Calculated properties

Task: estimate the mBJ result for MgZnO2 [Pm].
Answer: theoretical widest gap in the density of states around E_F 3.424 eV and theoretical E_LUMO − E_HOMO 3.424 eV
Measurements on MgZnO2 (alloy, P63mc) find a band gap of 4.5 eV (film).

Q: What does DFT (PBE) give for the CoCu (11-20) surface [P-6m2, #187] (thickness t = 5.0 Å)?
A: The average nearest-neighbor distance is 2.389 Å, the film thickness t from the outermost nuclear positions is 3.719 Å and the shortest interatomic contact is 2.337 Å.

Task: estimate the DFT (PBE) result for the VTaC2 (10-10) surface [R-3m, #166] (thickness t = 3.6 Å).
Answer: average nearest-neighbor distance 2.036 Å, film thickness t from the outermost nuclear positions 2.221 Å and shortest interatomic contact 1.987 Å

Q: What does DFT (PBE) give for the TeSe (001) surface [P4/mmm, #123] (thickness t = 9.4 Å)?
A: The surface energy per unit area is 0.10 J m-2.

Task: estimate the DFT (PBE) result for cubic GaAs.
Answer: cell volume per atom 23.7 Å^3/atom
Measurements on it find a volume of 22.59 Å³/atom (diffraction).

Task: estimate the DFT (PBEsol) result for the MoAl12 (001) surface [Im-3, #204] (thickness t = 3.8 Å).
Answer: electron work function 4.22 eV

Q: What does HSE06@PBE give for SrAu2O4 [I41/a, #88]?
A: The theoretical energy gap is 3.31 eV.

Q: What does DFT (PBEsol) give for the MnFeCo (100) surface [I4mm, #107] (thickness t = 4.2 Å)?
A: The electron work function is 3.99 eV.

Task: estimate the DFT (PBEsol) result for CsKPdF6 [F-43m, #216].
Answer: B_0 17 GPa

Task: estimate the DFT (PBEsol) result for the ZrNiGe2 (100) surface [Pmn21, #31] (thickness t = 7.8 Å).
Answer: average nearest-neighbor distance 2.474 Å, film thickness t from the outermost nuclear positions 6.148 Å and shortest interatomic contact 2.323 Å

Task: estimate the DFT-LDA result for Zn6Te5Se [P-4m2, #115].
Answer: CBM effective mass 0.09 mₑ

Task: estimate the DFT-LDA result for the GaAl2As3 (11-20) surface [P3m1, #156] (thickness t = 6.0 Å).
Answer: theoretical direct gap E_g,dir 0.512 eV

Q: What does DFT (PBEsol) give for SiGe3C4 [P-43m, #215]?
A: The cell volume per atom is 11.5 Å^3/atom.

Task: estimate the PET-MAD-S 1.6 (machine-learned potential) result for a 2D slab of orthorhombic GeSe (number of layers: 1) (remark: doubtful: it includes the strain energy of another functional's geometry).
Answer: formation energy -0.12 eV per atom

Q: What does DFT-LDA give for the (110) surface of LiPd2Cu [Fm-3m] (6.4 Å film) (remark: doubtful: it includes the strain energy of another functional's geometry)?
A: The surface energy per unit area is 1.56 J m-2.

Task: estimate the DFT (PBEsol) result for the Sr2CuO3 (001) surface [Immm, #71] (thickness t = 18.8 Å).
Answer: average nearest-neighbor distance 2.122 Å, film thickness t from the outermost nuclear positions 16.36 Å and shortest interatomic contact 1.919 Å